Compound	Symmetry	System	Functional	Remark	Result	measured
cubic Cs$_{2}$NaAlF$_{6}$	-	+2% biaxial strain in the (001) plane, other dimensions held	r2SCAN meta-GGA	-	E$_{strained}$ − E$_{unstrained}$ 3.408 meV/atom; average in-plane normal stress (+ tensile, − compressive) 1.614 GPa	-
β-MoB	-	+1% biaxial strain in the (010) plane	r2SCAN meta-GGA	-	density of states N(E) averaged over approximately E$_{F}$ ± 0.2 eV 0.422 states/eV per atom; mean Fermi velocity ⟨v$_{F}$⟩ 6.043 10⁵ m/s; E$_{strained}$ − E$_{unstrained}$ 3.717 meV/atom; average in-plane normal stress (+ tensile, − compressive) 5.616 GPa	-
Ba$_{3}$O$_{2}$Te	P$\bar{3}$m1	-	B1WC	-	computed direct gap E$_{g}$,dir 1.998 eV	-
KCoO$_{2}$	P4/nmm	-	HISS	not the ground state	computed band-gap energy 3.63 eV	-
Mo$_{3}$WIr$_{2}$Cu$_{2}$	C222	-	DFT (PBEsol)	-	density of states N(E) averaged over approximately E$_{F}$ ± 0.4 eV 0.954 states/eV per atom; arithmetic mean of the Voigt and Reuss shear moduli 80.59 GPa; Hill Young's modulus E$_{H}$ 220.9 GPa; maximum zone-centre vibrational frequency of the computational cell 230.9 cm⁻¹; energy of mixing ΔE$_{mix}$ (reference states: W$_{2}$IrCu and Mo$_{2}$IrCu, both in space group I4/mmm) -2.725 meV/atom; Voigt-Reuss-Hill Poisson ratio ν$_{VRH}$ 0.370	-
MgTiAu$_{4}$	Cmmm	-	DFT (PBEsol)	-	lowest zone-center optical phonon frequency (negative if imaginary) 28.32 cm⁻¹	-
Li3RhO4	Cmmm	-	DFT-LDA	not the ground state	density of states N(E) averaged over approximately E$_{F}$ ± 0.2 eV 0.405 states/eV per atom; spin polarization near E$_{F}$ 9.81 %; max. atomic spin moment m$_{s}$ 0.761 μB	-
Lu$_{2}$NSeF	C2/m	-	DFT (PBEsol)	-	transverse sound velocity v$_{t}$ of the polycrystalline aggregate 2.172 km s⁻¹; Debye characteristic temperature from elastic data 280.1 K	-
chalcopyrite CuGaSe$_{2}$	-	-0.5% biaxial strain in the (100) plane	HISS	-	lowest zone-center optical phonon frequency (negative if imaginary) 67.40 cm⁻¹	-
FeGa2Si	P63/mmc	-	r2SCAN meta-GGA	-	formation energy 0.06 eV/atom	-
CsH$_{2}$I	Pmmn	+2.4% biaxial strain in the (001) plane, other dimensions held	DFT (PBEsol)	-	E$_{strained}$ − E$_{unstrained}$ 2.109 meV/atom; average in-plane normal stress (+ tensile, − compressive) 0.438 GPa	-
V$_{2}$AuCu	P4/mmm	-	vdW-DF-cx	doubtful: it includes the strain energy of another functional's geometry	formation energy 0.12 eV/atom	-
Gd$_{3}$ZrO	P$\bar{4}$m2	-4.5% uniaxial strain along [001], other dimensions held	r2SCAN meta-GGA	-	magnetization M 0.00 μ_B/atom	-
PtSeSO$_{8}$	Cm	-	MACE-MPA-0+D3(BJ) (machine-learned potential)	-	average volume per atom 14.9 Å3/atom	-
B2 RuAl	Pm-3m	+3% shear strain between [001] and [110]	PET-MAD-S 1.6 (machine-learned potential)	-	E$_{strained}$ − E$_{unstrained}$ 4.751 meV/atom; shear component of the stress tensor 3.793 GPa	-
MgCd$_{2}$Se$_{3}$	Cmc2$_{1}$	-2% biaxial strain in the (001) plane	DFT (PBEsol)	-	average volume per atom 26.8 Å3/atom	-
Pb2SnSSe2	Imm2	-	r2SCAN meta-GGA	-	a-axis length 4.276 Å; unit cell dimension b 6.060 Å; cell parameter along the c axis 12.96 Å; volumetric mass density 7.152 g cm⁻³; average nearest-neighbor distance 2.929 Å	-
AgSn$_{3}$	P4/mmm	-	HSEsol+SOC	-	density of states N(E) averaged over approximately E$_{F}$ ± 0.2 eV 0.418 states/eV per atom; mean Fermi velocity ⟨v$_{F}$⟩ 10.14 10⁵ m/s	-
Ta2W5	R-3m	-	EAM (force field)	without LO-TO splitting	highest Γ-point phonon frequency 193 cm⁻¹	-
ordered AlP$_{0.5}$As$_{0.5}$	P$\bar{4}$m2	-	r2SCAN meta-GGA	-	average volume per atom 21.6 Å3/atom	-
Na$_{2}$ZnSiS$_{2}$Se$_{2}$	Fmm2	+2.4% biaxial strain in the (010) plane	r2SCAN meta-GGA	-	longest center-to-vertex distance in the Si coordination polyhedron 2.287 Å; strain component in the direction normal to (010) -1.073 %	-
ordered Ga$_{0.25}$Al$_{0.75}$N	P$\bar{4}$3m	+1.5% biaxial strain in the (111) plane	B3LYP	-	computed direct gap E$_{g}$,dir 5.039 eV	Ga0.25Al0.75N (alloy, wurtzite, P63mc): band gap = 5.25 eV (film, 300 K, deep-UV photoluminescence)
BaIrGe$_{3}$	I4mm	-	MS-B86bl	-	formation energy -0.55 eV/atom	-
Y3LuSb2Te2	Cm	-	r2SCAN meta-GGA	-	computed band-gap energy 0.00 eV	-
RbIrSe$_{2}$	R$\bar{3}$m	-	PET-OMat-S+D3(BJ) (machine-learned potential)	-	formation energy -0.61 eV/atom	-
Ge2BiInSe5	Cm	-	r2SCAN meta-GGA	-	lowest zone-center optical phonon frequency (negative if imaginary) -70.94 cm⁻¹	-
Cu$_{6}$InSn	P$\bar{6}$m2	-	r2SCAN meta-GGA	-	average volume per atom 13.9 Å3/atom	-
HfZrCoNi	Amm2	+2% biaxial strain in the (001) plane	DFT (PBEsol)	-	average volume per atom 15.9 Å3/atom	-
Sr2SbBr	I41/amd	-	DSH	-	computed band-gap energy 2.03 eV	-
WVMoCr	P4mm	-	MACE-MPA-0 (machine-learned potential)	-	average volume per atom 14.3 Å3/atom	-
AlB$_{4}$N$_{3}$P$_{2}$	R3m	-1% biaxial strain in the (0001) plane	DFT (PBEsol)	without LO-TO splitting	highest Γ-point phonon frequency 1083 cm⁻¹	-
ZrCuPdAl	F$\bar{4}$3m	-	MS1	-	density of states N(E) averaged over approximately E$_{F}$ ± 0.2 eV 0.402 states/eV per atom; mean Fermi velocity ⟨v$_{F}$⟩ 4.639 10⁵ m/s	-